Formula	Symmetry	System	Theory	Volume [Å³ per atom]	measured
γ-InSe	-	under 1.5 GPa pressure	r2SCAN+D3(BJ)	28	-
PdTe	Cmcm	-	BEEF-vdW	24	PdTe (P63/mmc): volume 21.17 Å³/atom (diffraction)
Ca6GaInO2	No. 225	under 1 GPa pressure	PBEsol+D3(BJ)	21	-
AlAs3Ga3P	No. 25	-1.5% uniaxial strain parallel to [010]	r2SCAN	22	-
BaMgAsH	P3m1	-	PBEsol	21	-
Al2CO	No. 115	-	PET-OMat-S (machine-learned potential)	11	-
rock-salt PbSe	-	-3.6% uniaxial strain parallel to [111]	N12	29	unstrained PbSe (Fm-3m): volume 28.67 Å³/atom (298 K, diffraction)
Ge4SiSn7	No. 156	+2.4% (0001) biaxial strain	MACE-MPA-0 (machine-learned potential)	31	-
CdMgSSe	No. 25	-1.5% (001) biaxial strain	PBEsol	20	-
GaIn4Sb5	No. 44	-	r2SCAN+SOC	34	-
AlInN2	No. 156	+0.75% uniaxial strain parallel to [0001]	PBEsol	13	-
GeSi7Ti2W2	No. 99	-	HSE06	14	-
CaF2	Pnma	-	r2SCAN+D4	12	CaF2 (Fm-3m): volume 13.59 Å³/atom (diffraction)
K2N2F	C2/m	-	LDA	17	-
AgAs2In3Te2	No. 115	-	r2SCAN	31	-
HgNa4Sb2	No. 166	-	r2SCAN	34	-